Simulation summary

## MoO3, two-dimensional (2D) nanosheet, +2.25% equibiaxial in-plane strain
PBE results
ionization potential: 8.62 eV

## La3O6Sc [Pm, No. 6]
r2SCAN results
E_form: -3.76 eV atom⁻¹

## ordered W0.25Mo0.75N [P2/m, No. 10]
PBE results
unit-cell edge length a: 4.950 Å
cell parameter along the b axis: 2.860 Å
c: 5.719 Å
ρ: 10.82 g cm⁻³
nearest-neighbor distance averaged over all atoms: 2.177 Å
∠(a, c) of the conventional cell: 90.03 °

## ordered GaSe0.5S0.5 [P-6m2, No. 187]
PBE+D3(BJ) results
mean atomic volume: 23.2 Å³ per atom

## YbTe [Fm-3m], on the lattice of EuTe
PBEsol results
remark: without LO-TO splitting
highest phonon wavenumber at q = 0 (without LO–TO splitting): 96 cm⁻¹
observed: unstrained YbTe (Fm-3m): zone-centre TO phonon = 98 cm⁻¹ (IR)

## In2GaAsSb2 [P3m1], +2% uniaxial strain along [1-100]
PBE results
mean atomic volume: 32.4 Å³ per atom

## Ca2O6SSe [Pmn21, No. 31]
PBE results
mean atomic volume: 14.6 Å³ per atom

## β-LiPb
PET-OMat-S (machine-learned potential) results
compression modulus: 33 GPa

## ordered Sn0.3125Ge0.3125Si0.375 [Cm, No. 8], ε_biax = +0.75% in the (001) plane
PET-OMat-S (machine-learned potential) results
mean atomic volume: 26.3 Å³ per atom

## Ge2Si4Ta2Zr [C2, No. 5]
MACE-MPA-0 (machine-learned potential) results
compression modulus: 189 GPa

## Pb2Pd2Yb [I4/mmm, No. 139], at 4.5 gigapascals
PBEsol results
unit-cell edge length a: 4.835 Å
c: 9.805 Å
ρ: 11.59 g cm⁻³
nearest-neighbor distance averaged over all atoms: 2.796 Å
shortest center-to-vertex distance in the Pb coordination polyhedron: 2.634 Å
longest Pb–X distance (X = first-shell neighbor): 2.812 Å

## Ag
PBEsol results
remark: doubtful
C11: 143.4 GPa
ν_H: 0.365
isotropic aggregate V_P: 3.925 km s⁻¹
observed: C11 = 124 GPa (single crystal, 300 K), Poisson's ratio = 0.37 (polycrystal, 295 K), longitudinal speed of sound = 3640 m/s (fcc, 293 K)

## 2H-SiC [P63mc], +1.5% biaxial strain in the (10-10) plane, other dimensions held
PBEsol results
calculated lowest direct bandgap: 3.784 eV
observed: unstrained SiC (3C, F-43m): smallest direct gap = 6.0 eV (298 K)

## cubic EuO3Ti, under uniaxial strain of -1% in the [110] direction
PBE results
mean atomic volume: 12.1 Å³ per atom
observed: unstrained EuO3Ti (Pm-3m): volume = 11.91 Å³/atom (diffraction)

## Al2NP [P-6m2, No. 187], at 2 gigapascals
PBE+D3(BJ) results
volume change: -3.047 %

## FeMnRh2 [P4/mmm, No. 123]
PW91 results
DOS near E_F (about ±0.4 eV): 0.857 states/eV per atom
largest on-site spin moment: 3.815 μB

## Nb2O6PbTa [Amm2, No. 38]
SevenNet-l3i5 (machine-learned potential) results
remark: without LO-TO splitting
highest phonon wavenumber at q = 0 (without LO–TO splitting): 614 cm⁻¹

## delafossite AgInO2 [R-3m], -3.6% biaxial strain in the (10-10) plane, other dimensions held
HSE06+D4 results
calculated lowest direct bandgap: 3.022 eV
observed: unstrained AgInO2 (3-layer polytype, R-3m): smallest direct gap = 3.0 eV (powder, diffuse reflectance)

## Pb2SnGeS6 [Amm2]
PBEsol results
E_form: -0.37 eV atom⁻¹

## O2Ti [Fd-3m, No. 227], ε_biax = +2.25% in the (001) plane
PBEsol results
calculated band gap E_g: 3.27 eV
observed: unstrained O2Ti (I41/amd): band gap = 3.31 eV (powder, diffuse reflectance)

## C3GeSnV3 [Pmm2, No. 25]
PBEsol results
longest C–X distance (X = first-shell neighbor): 2.145 Å

## Cu3Au-type InLa3 [Pm-3m, No. 221]
LDA results
remark: doubtful
average electron speed at the Fermi level: 2.984 10⁵ m/s

## HfMoSi4Ti2 [Pmmm, No. 47]
r2SCAN results
ρ: 6.622 g cm⁻³
nearest-neighbor distance averaged over all atoms: 2.584 Å
unit-cell edge length a: 3.595 Å
cell parameter along the b axis: 4.471 Å
c: 7.528 Å
avg. NN distance at the Mo site (12 neighbors): 2.775 Å

## ordered Sn0.25Si0.75O2 [P3m1, No. 156]
RPBE results
calculated band gap E_g: 3.14 eV